A neutral O vacancy (site 2 of 3) in NiTl2PbO6 (C2) (30-atom cell, from the pure elements) was studied in DFT-HSE06 (remark: doubtful: it includes the strain energy of another functional's geometry), where its formation energy equals 0.91 eV. Within DFT-PBEsol, MnNi2Zn (I4/mmm) is found to have a bulk modulus of 174 GPa. Within DFT-HSE06, the neutral Ge vacancy in ZrCuGaGe (#129) (32-atom simulation cell, with respect to the elemental phases) (remark: doubtful: it includes the strain energy of another functional's geometry) is found to have a formation energy of 2.72 eV. Within SevenNet-l3i5 (machine-learned potential), a neutral Al-on-Yb antisite (20-fold site) in YbCuAl<sub>2</sub> (#12) (36-atom simulation cell, with respect to the elemental phases) is found to have a formation energy of 1.90 eV. Within MS-B86bl, VFe<sub>3</sub> (#69) (remark: doubtful) is found to have a density of states within about 0.4 eV of the Fermi level of 0.608 states/eV per atom, a spin polarisation near the Fermi level of -41.76 % and a largest spin moment on one atom of 2.500 μB. LaFeCoB<sub>2</sub> (#119) was studied in DFT-PBEsol (remark: doubtful: it relaxed to a cell whose proportions differ from the given one's by over 8%), where its volume equals 13.0 Å³ per atom. Within HSEsol, AgSbS<sub>2</sub> (#13) is found to have a theoretical band gap of 1.27 eV. Measurements on AgSbS2 (miargyrite, monoclinic, Cc) find a band gap of 1.72 eV (powder, diffuse reflectance spectroscopy). Within DFT-HSE06, LaPd4In2 (I4/mmm) is found to have a density of states within about 0.4 eV of the Fermi level of 0.339 states/eV per atom. Within r2SCAN+D3(BJ), Si substituting for Ga (site 1 of 6) in Ga2TeS (Cm) (1 in 18) (remark: doubtful) is found to have a substitution energy of 1.60 eV. Within DFT-HSE06, PoGa<sub>2</sub>Se<sub>4</sub>(1 0 0) (#87) (11.3 Å thin film) is found to have an electron affinity of 4.40 eV. PtNiSi(0 0 1) (#129) (12.0 Å thin film) was studied in r2SCAN+rVV10, where its density of states within about 0.2 eV of the Fermi level equals 0.237 states/eV per atom. LaAl (Cmcm) was studied in DFT-r2SCAN, where its density of states within about 0.4 eV of the Fermi level equals 0.600 states/eV per atom. Within HSE12s, Rb<sub>2</sub>KAs(0001) (#194) (10.7 Å thin film) is found to have an ionization potential of 2.04 eV. Sb<sub>2</sub>Ga<sub>2</sub>O<sub>4</sub>SeS (#107) was studied in DFT-PBEsol, where its hole mass (harmonic mean over directions) equals 0.602 m_e and its highest zone-centre vibration of the computed cell equals 606.1 cm⁻¹. Within DFT-HSE06, a (001) film of CdHgTe2 (about 12 Å thick (on the ordered crystal's own axes)) is found to have an ionization potential of 5.11 eV. Within DFT-HSE06, a neutral native As interstitial in CaNi<sub>2</sub>SiAs (#107) (25-atom simulation cell, with respect to the elemental phases) (remark: doubtful: it includes the strain energy of another functional's geometry) is found to have a formation energy of 2.94 eV.